TaNbO5(100) surface in Pmn2_1, 5.8 Å thick layer
functional: GGA-PBE
surface energy γ: 0.6 J m-2

InGaAl2O6 in R3
functional: GGA-PBE
density: 5.549 g/cc
mean NN distance: 1.926 angstrom
cell parameter a: 5.069 angstrom
lattice constant c: 13.49 angstrom
average nearest-neighbor distance around In (CN = 6): 2.201 angstrom
average nearest-neighbor distance around Ga (CN = 6): 2.038 angstrom

Cd6SSe3Te2 in P3m1
functional: GGA-PBEsol
bulk elastic modulus: 49 GPa

BiTeCl in P6_3mc, 2D sheet, 3 ML
functional: PW91
calculated lowest direct bandgap: 0.321 eV
expt.: bulk BiTeCl (polar hexagonal layered, P63mc): band gap = 0.7 eV (optical spectroscopy)

2H-MoSe2, Nb on the Mo site, +3% equibiaxial strain parallel to (0001), Nb doping level 25%
functional: revPBE
calculated energy gap between occupied and unoccupied states: 0.000 eV

2H-SnS2 in P-3m1, sheet, 1 layer
functional: HSE
calculated lowest direct bandgap: 2.719 eV
expt.: bulk SnS2 (CdI2 type (C6), P-3m1): smallest direct gap = 2.88 eV (direct transition, optical absorption)

Zn17GaSe3S6Te9 in Cm
functional: r²SCAN
remark: doubtful: the moment doesn't fit the electron count, so bands are partly filled on this k-mesh
largest local spin magnetic moment μ_spin: 0.171 μB

MoSeTe in P-3m1, 2D sheet, 2 ML
functional: PBE+D3(BJ)
effective mass of electrons: 0.57 m0

WZ InP, neutral antisite P on the In sublattice, 36-atom simulation cell, P-rich chemical potentials
functional: GGA-PBEsol
formation energy: 1.7 eV

rhombohedral GeTe, Bi on the Te site, sublattice concentration 1/16
functional: AM05
remark: doubtful
calculated energy gap between occupied and unoccupied states: 0.000 eV

WMoGe2Si2, (100) slab, thickness ≈ 8 Å, indices referred to the ordered cell, Sn substituted for the outermost Ge
functional: GGA-PBE
density of states within about 0.2 eV of the Fermi energy: 0.590 states/eV per atom

CuInSeS in Cc
functional: PET-OMat-S (machine-learned potential)
VRH shear modulus G: 22.76 GPa
Young's modulus (Voigt–Reuss–Hill average): 60.43 GPa
Poisson's ratio (Voigt–Reuss–Hill average): 0.327
speed of sound (longitudinal, polycrystalline): 4.162 km/s
vt (polycrystal): 2.108 km/s
θD from the mean sound velocity: 245.8 K

Mg3ZnSe3S in P4/mmm
functional: SevenNet-l3i5 (machine-learned potential)
bulk elastic modulus: 69 GPa

Ge11Si in P1, neutral missing Ge atom (site 3 of 11), 24-atom simulation cell, Si-rich chemical potentials
functional: r²SCAN
remark: doubtful: it includes the strain energy of another functional's geometry
formation energy: 3.2 eV

AlSb, Ge on the Sb site, sublattice concentration 1/16
functional: r²SCAN
substitution energy E_sub: 1.0 eV

In2AlGaN4 in P3m1
functional: GGA-PBEsol
density: 6.026 g/cc
mean NN distance: 1.975 angstrom
cell parameter a: 3.332 angstrom
lattice constant c: 10.96 angstrom
average nearest-neighbor distance around Ga (CN = 4): 1.991 angstrom
average nearest-neighbor distance around Al (CN = 4): 1.965 angstrom

WO3 in Im-3, Ta on the W site, sublattice concentration 1/8
functional: GGA-PBE
calculated largest spacing between adjacent energy levels near the Fermi level: 0.570 eV
calculated energy gap between occupied and unoccupied states: 0.000 eV
expt.: undoped WO3 (P21/c): band gap = 2.6 eV (bulk)

Ti2PtNiSi2 in Pmc21, (010) surface, 14.5 Å film
functional: PET-OMat-S+D3(BJ) (machine-learned potential)
surface energy γ: 3.0 J m-2

SnSiGe2S8 in C2
functional: r2SCAN+rVV10
hole effective mass (harmonic mean over directions): 0.908 m0

marcasite-type RuAs2(010) surface in Pnnm, 15.4 Å thick layer
functional: GGA-PBEsol
surface energy γ: 1.6 J m-2

Ba4ZnCd3O4Se4 in Pm
functional: GGA-PBE
ΔHf: -1.6 eV per atom

Cd4S2TeSe in I-42m
functional: PET-OMat-S+D3(BJ) (machine-learned potential)
ΔHf: -0.5 eV per atom

Zn2GeO4(110) surface in I-42d, 5.0 Å thick layer
functional: GGA-PBEsol
E_vac − E_VBM: 7.9 eV

TiSb2(101) surface in I4/mcm, 8.8 Å thick layer
functional: GGA-PBE
surface energy γ: 0.9 J m-2

Li4NF(001) surface in I4_1/a, 9.8 Å thick layer
functional: HSE
calculated electronic band gap: 1.6 eV

Fe3Co2(0001) surface in R-3m, 12.3 Å thick layer
functional: GGA-PBE
surface energy γ: 2.6 J m-2

SrCaH4 in Pmc21, (010) surface, 20.8 Å film
functional: SCAN
E_vac − E_VBM: 4.1 eV

hexagonal La2O3(0001) surface in P-3m1, 12.1 Å thick layer
functional: HSE06@PBE
calculated electronic band gap: 5.6 eV
expt.: bulk La2O3 (P-3m1): band gap = 5.4 eV

IrAl3(11-20) surface in P6_3/mmc, 6.4 Å thick layer
functional: LDA
density of states within about 0.2 eV of the Fermi energy: 0.336 states/eV per atom

Mg5ZnO6 in C2/m
functional: GLLB-SC
calculated largest spacing between adjacent energy levels near the Fermi level: 6.244 eV
calculated energy gap between occupied and unoccupied states: 6.244 eV

Ba2CuHgS4 in P4/mmm
functional: PBE+D3(BJ)
remark: doubtful
density of states within about 0.4 eV of the Fermi energy: 0.113 states/eV per atom

rutile VO2(001) surface in P4_2/mnm, 4.3 Å thick layer
functional: GGA-PBE
mean NN distance: 1.817 angstrom
distance between the top and bottom atomic planes of the slab: 2.766 angstrom
minimum nearest-neighbour distance: 1.806 angstrom